Simulation summary

S3Sb2 (P21/c) was studied in r2SCAN+D3(BJ), where its lattice constant a equals 4.251 Å, its b-axis lattice constant equals 9.829 Å and its c equals 13.15 Å.
YAP (AlO3Y) was studied in r2SCAN, where its average volume per atom equals 10.2 Å^3/atom. Experiment gives AlO3Y (P63/mmc) a volume of 12.34 Å³/atom (diffraction).
Within optB88-vdW, a (10-10) slab of Bi2Mg6Rh (P-62m) (7.0 Å film) (remark: doubtful) is found to have a WF of 3.64 eV.
The (110) surface of Heusler TiCo2Al (Fm-3m) (8.1 Å film) was studied in WC, where its average DOS within approximately ±0.2 eV of the Fermi level equals 0.799 states/eV per atom and its highest spin moment of any atom equals 0.000 Bohr magnetons.
Within HSE06, CoGa2Ti6 (P-62m) is found to have a G_Hill of 72.55 GPa, a Hill-averaged Young's modulus of 185.1 GPa, an elastic stiffness coefficient c11 of 221.5 GPa, an elastic stiffness coefficient c12 of 108.0 GPa, an elastic stiffness coefficient c13 of 90.98 GPa and an elastic stiffness coefficient c33 of 216.5 GPa.
Within PBEsol+DMFT, FeHZr (Pmma) is found to have a calculated band gap of 0.00 eV.
A (100) slab of In2Pd (I4/mcm) (6.5 Å film) was studied in v2-sregTM (remark: doubtful), where its average DOS within approximately ±0.2 eV of the Fermi level equals 0.541 states/eV per atom.
Within HSE06, ordered CdS0.5Te0.5 (Pm) is found to have a calculated widest DOS gap near the Fermi level EF of 0.962 eV and a calculated energy separation between the highest filled and lowest empty states of 0.962 eV.
Within MACE-MPA-0 (machine-learned potential), BaInTeO6 (P312) is found to have a lowest Γ-point phonon frequency excluding acoustic modes (imaginary reported as negative) of 58.68 1/cm.
Within BEEF-vdW, a (110) slab of RuTi3 (Fm-3m) (11.0 Å film) is found to have an average DOS within approximately ±0.2 eV of the Fermi level of 1.499 states/eV per atom, a spin polarization around the Fermi energy of -2.13 % and a highest spin moment of any atom of 0.994 Bohr magnetons.
Within PBEsol, the (100) surface of LaCN2F (Cmcm) (7.7 Å film) is found to have a surface energy of 0.64 J/m2.
Within PBEsol, neutral H in an interstitial position (H(i)) in BaLa2O6Ru (R-3) (40-atom cell) is found to have a M_tot per cell of 7 Bohr magnetons and a highest spin moment of any atom of 1.130 Bohr magnetons.
Substitutional Al on the In site (Al(In)) (next to 2 Sb and 2 Te) in AgIn3Sb2Te2 (P-4m2) (1 in 12) was studied in LDA (remark: doubtful: it includes the strain energy of another functional's geometry), where its substitution energy equals -0.20 eV.
Within SevenNet-0 (machine-learned potential), a (110) slab of In3Sc2 (P4/m) (10.0 Å film) is found to have a surface energy of 1.07 J/m2.
B2Nb3 (P4/mbm) was studied in r2SCAN, where its formation energy equals -0.72 eV/atom.
A sheet of MgGeF4 (P1) (2 layers) was studied in rVV10, where its IP equals 6.80 eV.
A (100)-oriented film of Cs2F5MoO (about 10 Å thick ({110} on the underlying cubic axes), with Br for the outermost F) was studied in vdW-DF-cx, where its highest spin moment of any atom equals 0.804 Bohr magnetons.
A (100) slab of HN2P (P212121) (7.0 Å film) was studied in HISS, where its calculated minimum direct band gap equals 3.602 eV.
A (100) slab of Al2GaN3 (I-4m2) (4.7 Å film) was studied in r2SCAN+D3(BJ), where its IP equals 5.45 eV.
A neutral Al-on-Ti antisite (site 2 of 2) in Ti4GaAlN2 (P-6m2) (32-atom cell) was studied in LDA, where its average DOS within approximately ±0.4 eV of the Fermi level equals 0.427 states/eV per atom.
Within HSE06, the neutral P vacancy (V(P)) (next to 3 Al and 1 Ga) in Al3Ga2InP6 (P3m1) (48-atom cell) is found to have a calculated energy separation between the highest filled and lowest empty states of 0.000 eV.
InFeB2O6 (R-3) was studied in PBEsol+SOC (remark: not the ground state), where its highest spin moment of any atom equals 4.045 Bohr magnetons and its maximum absolute local orbital moment equals 0.019 Bohr magnetons.
Within HSE06, the (010) surface of Ti6TaIn5 (Cmmm) (6.6 Å film) is found to have an average DOS within approximately ±0.2 eV of the Fermi level of 1.069 states/eV per atom.
Within LC-ωPBE, the neutral H vacancy (V(H)) (site 3 of 3) in H3NaO2 (Pbca) (48-atom cell) (remark: doubtful) is found to have a calculated widest DOS gap near the Fermi level EF of 8.104 eV.
Within LDA, the neutral Sc vacancy (V(Sc)) (next to 2 As, 1 Se and 3 Te) in ordered Sc3AsTe1.5Se0.5 (C2/m) (36-atom cell, from the pure elements) (remark: doubtful: it includes the strain energy of another functional's geometry) is found to have a ΔEf of 2.11 eV.
Within r2SCAN+rVV10, α-MoNiO4 is found to have a formation energy of -1.86 eV/atom. Experimentally, MoNiO4 (C2/m) has a formation enthalpy of -251.3 kcal/mol (298 K).
Sc4BBr3Cl2 (P-1) was studied in HSE06, where its average DOS within approximately ±0.4 eV of the Fermi level equals 0.298 states/eV per atom.
A (111) slab of FeGa6Y2 (Fm-3m) (14.8 Å film) was studied in PBEsol+DMFT, where its largest local d moment surviving at long times in the paramagnet equals 1.366 Bohr magnetons, its maximum instantaneous local moment of a d shell equals 2.078 Bohr magnetons and its mass enhancement factor equals 2.212.
Within LDA, a (100) slab of InSbSe3 (Pnma) (5.0 Å film) is found to have an IP of 5.31 eV.
Ga2GeSe (I-42d) was studied in vdW-DF-cx, where its CBM effective mass equals 0.02 m0.
A (001) slab of F6KSb (Fm-3m) (9.0 Å film) was studied in r2SCAN, where its EA equals 3.99 eV.
A (110)-oriented film of Co2Pt (about 7 Å thick ({100} on the underlying cubic axes)) was studied in PBEsol+SOC, where its WF equals 5.15 eV.